First-principles data

PBEsol gives Cs4Si2As3P [Cm] a volume of 34.2 A^3/atom.

PBEsol gives ordered Ti₄CSe₀.₅S₀.₅ [C222] a volume of 15.6 A^3/atom.

PBE gives alpha-WB [I4₁/amd] a volume of 10.5 A^3/atom. In the lab, WB (I41/amd) shows a volume of 10.27 Å³/atom (diffraction).

PBEsol predicts that Ta4As3P [C2] has a volume of 16.7 A^3/atom.

r2SCAN+rVV10 gives Hf3Ge3N4O6 [Amm2] a volume of 12.4 A^3/atom.

PBEsol gives α-ZrSi [Pnma] a volume of 17.3 A^3/atom. Measurements on ZrSi (Pnma) find a volume of 17.41 Å³/atom (diffraction).

rev-vdW-DF2 gives Se [Pm3̄m] a volume of 22.9 A^3/atom. When Se (P21/c) is measured, the volume is 30.28 Å³/atom (diffraction).

LDA predicts that zinc blende AlP has a volume of 20.0 A^3/atom.

PET-OMat-S (machine-learned potential) predicts that HfN [Immm] has a volume of 11.6 A^3/atom. Experimentally, HfN (Fm-3m) has a volume of 11.53 Å³/atom (diffraction).

LDA predicts that TiOCl [Pmmn] has a volume of 15.1 A^3/atom. In the lab, it shows a volume of 17.14 Å³/atom (diffraction).

CHGNet 0.3.0 (machine-learned potential) predicts that TiGe₂O₆ [C2] has a volume of 16.2 A^3/atom.

PET-MAD-S 1.6 (machine-learned potential) gives α-AlF₃ a volume of 10.7 A^3/atom. When it is measured, the volume is 10.90 Å³/atom (diffraction).

Stillinger-Weber (force field) predicts that ordered CdS₀.₅Se₀.₅ [Pmn2₁] has a volume of 26.2 A^3/atom.

r2SCAN predicts that NaLi3H4 [Pm-3m] has a volume of 9.8 A^3/atom.

PBE+D3(BJ) predicts that Mo2SeS3 [Cm] has a volume of 17.9 A^3/atom.

PBE gives InAl₂N₃ [P3m1] a volume of 12.4 A^3/atom.

LDA predicts that cubic perovskite SrNbO₃ has a volume of 12.7 A^3/atom. Experimentally, SrNbO3 (Pnma) has a volume of 13.07 Å³/atom (diffraction).

PBEsol gives zinc-blende InP [F-43m] a volume of 25.4 A^3/atom. Experiment gives it a volume of 25.27 Å³/atom (diffraction).

PBEsol gives CaCd₂Sb₂ [P3̄m1] a volume of 27.7 A^3/atom. When it is measured, the volume is 28.44 Å³/atom (diffraction).

rSCAN predicts that B₂AsSb [P3m1] has a volume of 15.9 A^3/atom.

PBE gives Rb₂PtCl₃Br₃ [R3m] a volume of 32.4 A^3/atom.

MACE-MPA-0 (machine-learned potential) predicts that MgBe₂B₂O₆ [Pnnm] has a volume of 7.9 A^3/atom.

PBE gives NiCuAl₂ [P4/mmm] a volume of 12.7 A^3/atom.

SevenNet-0 (machine-learned potential) predicts that Pb₂CdS₂Se [P3̄m1] has a volume of 25.7 A^3/atom.